First-principles data

| Compound | Space group | System | Functional | Remark | Result | observed |
|---|---|---|---|---|---|---|
| WMo₂TaO₈ | P2/m, monoclinic | - | PBEsol | - | mean atomic volume 11.1 Å^3/atom | - |
| TiTaRh₅Pt | Pmm2, orthorhombic | - | optB86b-vdW | doubtful: it includes the strain energy of another functional's geometry | ΔEf -0.68 eV atom⁻¹ | - |
| Hf₄CN | I4₁md, tetragonal | - | PBEsol | - | density of states within about 0.4 eV of the Fermi energy 0.490 states/eV per atom; polycrystalline shear modulus in the Voigt-Reuss-Hill approximation 106.0 GPa; Hill-averaged Young's modulus 269.6 GPa; C11 372.0 GPa; C12 98.61 GPa; C13 108.6 GPa | - |
| BaYAgTe₃ | Cmcm, orthorhombic | - | PBEsol | - | lattice constant a 4.448 angstrom; unit cell dimension b 14.81 angstrom; c-axis lattice parameter 11.27 angstrom; ρ 6.414 g/cm³; average nearest-neighbor distance 2.924 angstrom | a = 4.477, b = 14.856, c = 11.336 Å (diffraction, on the paper's own axes) |
| MgGaAlS₃Se | Cc, monoclinic | - | HSE06 | - | mean atomic volume 23.1 Å^3/atom | - |
| HfO2 | Pbcn | -1.5% uniaxial strain along [001] | PBEsol | - | directional harmonic mean hole mass ⟨1/mh*⟩⁻¹ 2.409 m₀; strain energy 1.967 meV/atom; uniaxial stress (tension positive) -3.240 GPa | - |
| In₂GaAlSb₄ | Amm2, orthorhombic | +0.5% biaxial strain in the (001) plane | MACE-MPA-0 (machine-learned potential) | - | mean atomic volume 33.0 Å^3/atom | - |
| FeSn₄ | P4/mcc, tetragonal | - | PBEsol | - | density of states within about 0.4 eV of the Fermi energy 0.546 states/eV per atom; polycrystalline shear modulus in the Voigt-Reuss-Hill approximation 31.01 GPa; Hill-averaged Young's modulus 80.77 GPa; C11 109.7 GPa; C12 37.16 GPa; C13 51.86 GPa | - |
| monoclinic Y2O3 | C2/m | at 10 GPa | PBEsol | - | median optical transition energy E_med 9.069 eV | - |
| Ag₂HgSnSe₄ | Pmn2₁, orthorhombic | +2% uniaxial strain along [010] | HSE06 | - | computed VBM–CBM gap 0.46 eV | - |
| PbSn4O9 | C2 | - | WC | - | mean atomic volume 15.6 Å^3/atom | - |
| Pb₇HgSe₇Te | P3m1, trigonal | - | PET-OMat-S (machine-learned potential) | - | ΔEf -0.40 eV atom⁻¹ | - |
| AgCu₂PO₄ | I4̄2m, tetragonal | - | MACE-MPA-0 (machine-learned potential) | without LO-TO splitting | highest-frequency Γ mode without LO–TO splitting 888 1/cm | - |
| CoNiAg₂ | P6̄m2, hexagonal | - | r2SCAN | - | magnetization M 0.57 Bohr magnetons per atom | - |
| Zn₆TiO₈ | Fm3̄m, cubic | - | PBEsol | - | ΔEf -1.69 eV atom⁻¹ | - |
| Sr₂SiCN₄ | C2/m, monoclinic | - | r2SCAN | - | mean atomic volume 18.2 Å^3/atom | - |
| BST50 (BaSrTi₂O₆) | P4mm, tetragonal | - | HSEsol | - | computed VBM–CBM gap 3.22 eV | Ba0.5Sr0.5TiO3 (alloy, Pm-3m): optical gap = 3.05 eV (film, spin-coated at 5500 rpm on Si(100), annealed 850 C, reflectance Tauc plot) |
| Li₂ThBi₂ | P3̄m1, trigonal | - | LDA+SOC | - | mean atomic volume 26.6 Å^3/atom | - |
| NaCrF6 | Fm-3m | - | BLYP | - | magnetization M 0.12 Bohr magnetons per atom | - |
| CsCaSbCl₆ | P312, trigonal | +1% biaxial strain in the (0001) plane, other dimensions held | PBEsol | - | E_onset (α = 10 μm⁻¹) 3.564 eV; reflectance R at λ = 589 nm 10.92 %; refractive index at 589 nm 1.987; k (589 nm) 0.000; refractive index at 193 nm 1.114; k (193 nm) 0.189 | - |
| Ba₅SrLa₂Zn₈ | I4/mmm, tetragonal | - | PET-MAD-S 1.6 (machine-learned potential) | - | C44 17.53 GPa; polycrystalline Poisson's ratio ν (Hill average) 0.263; aggregate compressional wave velocity VP 3.117 km/s; polycrystalline shear wave velocity 1.767 km/s; Debye temperature ΘD from the average sound velocity 186.0 K | - |
| LaLuGeN₂O₂ | P3m1, trigonal | - | r2SCAN | - | CBM effective mass 0.55 m₀ | - |
| C₆H₁₃ClN₂ | Cmc2₁, orthorhombic | at 1 GPa | TASK | doubtful | directional harmonic mean hole mass ⟨1/mh*⟩⁻¹ 6.943 m₀ | - |
| Pt2NiTi3 | R3m | - | HSE06 | - | ΔEf -0.41 eV atom⁻¹ | - |
| Mn₃CoNi₄ | P4/mmm, tetragonal | +3% biaxial strain in the (001) plane | PBEsol | - | out-of-plane strain normal to (001) -2.720 % | - |
| Co₄Pd₃ | R3̄m, rhombohedral | - | r2SCAN | - | density of states within about 0.2 eV of the Fermi energy 0.871 states/eV per atom; spin polarization near the Fermi level -66.37 %; highest spin moment of any atom 2.078 Bohr magnetons | - |
| CdHg₃STe₃ | Amm2, orthorhombic | - | r2SCAN | - | mean atomic volume 33.1 Å^3/atom | - |
| BaRa₂Al₃Si₃H₃ | R3, rhombohedral | - | PBEsol | - | polycrystalline shear modulus in the Voigt-Reuss-Hill approximation 38.88 GPa; Hill-averaged Young's modulus 93.42 GPa; C11 126.0 GPa; C12 31.11 GPa; C13 27.23 GPa | - |
| Ca₂PI | P3m1, trigonal | - | PBEsol | - | εs 9.6 | - |
| PbZn₃S₂Se₂ | Pmm2, orthorhombic | - | r2SCAN | - | computed smallest direct gap 1.912 eV | - |
| CaRh₃Ge₂ | P6/mmm, hexagonal | -3% uniaxial strain along [0001] | OFR2 | - | uniaxial stress (tension positive) -7.482 GPa | - |
| Sn₄Si₉C | Cm, monoclinic | -1.6% uniaxial strain along [001] | r2SCAN | - | strain energy 2.862 meV/atom; uniaxial stress (tension positive) -2.602 GPa | - |